Calculated properties

| Crystal | Space group | Case | measured | Functional | Remark | Calculated band gap [eV] |
|---|---|---|---|---|---|---|
| HfTiO₄ | I-4m2, #119 | - | HfTiO4 (orthorhombic, Pbcn): optical gap 3.42 eV (film, as deposited, indirect allowed transition, XPS Hf:Ti 0.48:0.52, optical absorption) | r²SCAN | - | 2.71 |
| Heusler FeCo₂In(110) slab | Fm-3m, #225 | 6.2 Å thick | - | PBE | - | 0.00 |
| WMo₂S₃Se₃ | Cm, #8 | - | - | HSE06@PBE | - | 1.22 |
| Bi₂Te₃ | R-3m, #166 | - | band gap 0.15 eV (300 K) | PBE0@PBE | - | 0.97 |
| TaSi4C5 | Cm | - | - | rev-vdW-DF2 | - | 0.00 |
| Al₆As₂PSb₃ | Cm, #8 | - | - | PBEsol | - | 0.32 |
| SnGeSi₄O₁₂ | C2, #5 | - | - | HSE06 | - | 5.61 |
| TaVSb₂O₁₀ | Cm, #8 | - | - | PBE0 | - | 3.26 |
| AlIn3Sb4 | P-43m | - | - | r²SCAN | - | 0.51 |
| D03-ordered Fe₃Al | - | - | band gap 0 eV (metallic, no gap) | WC | - | 0.00 |
| t-ZrO₂(100) slab | - | 14.3 Å thick | bulk ZrO2 (tetragonal, P42/nmc): band gap 5.8 eV | HSE06@PBE | doubtful: the cells may differ in a second way, such as a distortion that only some of them made, so their differences needn't come from the stated change | 5.42 |
| Na₃Bi(110) slab | Fm-3m, #225 | 16.1 Å thick | Na3Bi (6-layer polytype, P63/mmc): band gap 0.07 eV (film, 4 layers, 4.5 K, scanning tunnelling spectroscopy) | PBEsol+D3(BJ) | - | 0.00 |